DFT results

When orthorhombic Pd₄Ni₂Sn₃ in Amm2 is calculated with TPSS (remark: doubtful: it includes the strain energy of another functional's geometry), the formation energy is -0.42 eV per atom.
We ran optB88-vdW on monoclinic Mo₂ReS₅Se in Cm (remark: doubtful: it includes the strain energy of another functional's geometry) and found that its formation energy is -0.83 eV per atom.
When monoclinic In₂Al₃GaN₆ in Cm is calculated with PET-OMat-S+D3(BJ) (machine-learned potential), the formation energy is -0.83 eV per atom.
We ran PET-OMAD-S (machine-learned potential) on Sn4S6TeSe in Cm and found that its formation energy is -0.36 eV per atom.
When monoclinic In₃Al₃AsPSb₄ in Cm is calculated with r2SCAN (remark: doubtful: it includes the strain energy of another functional's geometry), the formation energy is -0.25 eV per atom.
When monoclinic SbGe₂ in P2 is calculated with PET-OMAD-S (machine-learned potential), the formation energy is 0.18 eV per atom.
When trigonal ordered Si₀.₂₅Ge₀.₇₅O₂ in P3m1 is calculated with SevenNet-0 (machine-learned potential), the formation energy is -1.86 eV per atom.
We ran PET-OMAD-S (machine-learned potential) on triclinic W₂VMoSi₈ in P-1 and found that its formation energy is -0.51 eV per atom.
We ran PBE on tetragonal Al₃PAs₂ in I-4m2 and found that its formation energy is -0.53 eV per atom.
We ran MACE-MPA-0+D3(BJ) (machine-learned potential) on a sheet of ZrAsBr in P3m1 (1 layer) and found that its formation energy is -0.86 eV per atom.
When rock-salt titanium nitride in Fm-3m is calculated with PET-MAD-S 1.6 (machine-learned potential), the formation energy is -1.99 eV per atom. In experiments on it, the formation enthalpy is -338 kJ/mol, or -1.75 eV/atom (cubic, 298 K).
We ran r2SCAN on beta-iron monoboride in Pnma (remark: doubtful: it includes the strain energy of another functional's geometry) and found that its formation energy is -0.22 eV per atom. Experiment gives it a formation enthalpy of -71.2 kJ/mol, or -0.369 eV/atom (powder, 298 K).
We ran PBEsol on a two-dimensional crystal of ordered Al₁.₅Ga₀.₅PBr and found that its formation energy is -0.48 eV per atom.
We ran PBEsol on monoclinic MnCu₅ in P2/m (remark: doubtful: it includes the strain energy of another functional's geometry) and found that its formation energy is 0.13 eV per atom.
When In4TeSeS2 in Cm is calculated with r²SCAN+D3(BJ), the formation energy is -0.63 eV per atom.
We ran PET-OMat-S (machine-learned potential) on rhombohedral ordered InP₀.₆As₀.₄ in R3m and found that its formation energy is -0.22 eV per atom.